First-principles data

LiNbO3-type ZnTiO3 (R3c), +1.5% biaxial strain in the (0001) plane
functional: DFT (r2SCAN)
volume: 10.4 Å³ per atom

SrPtGa (P-6m2)
functional: r²SCAN+SOC
volume: 24.3 Å³ per atom

Cu2CdVS2Se2 (Fmm2)
functional: hybrid DFT (HSE06)
volume: 21.5 Å³ per atom

tetragonal HfPdNi (I4mm)
functional: PET-OMat-S (machine-learned potential)
volume: 15.7 Å³ per atom

cubic La3SnO (Pm-3m)
functional: DFT (PBEsol)
volume: 24.9 Å³ per atom

tetragonal Cs2SeCl4Br2 (I4/mmm), (001) biaxial strain, ε = +1.5%
functional: PET-OMat-S (machine-learned potential)
volume: 36.0 Å³ per atom

tetragonal Ca2Pb3Bi2O2 (P-4m2)
functional: DFT (r2SCAN)
volume: 26.3 Å³ per atom

monoclinic Cr2MoRh6Pt3 (C2/m)
functional: GAM
volume: 14.6 Å³ per atom

tetragonal WPt4 (I4/m)
functional: DFT (r2SCAN)
volume: 15.2 Å³ per atom

Ca6PtAg (Amm2)
functional: HSE12+SOC
volume: 33.5 Å³ per atom

rhombohedral Tl3AsSe3 (R3m), at 1.5 GPa
functional: HSE03
volume: 28.6 Å³ per atom
measured: Tl3AsSe3 (R3m) at ambient pressure: volume 28.50 Å³/atom (diffraction)

monoclinic Sr4Pt (P2/m)
functional: hybrid DFT (HSE06)
volume: 46.8 Å³ per atom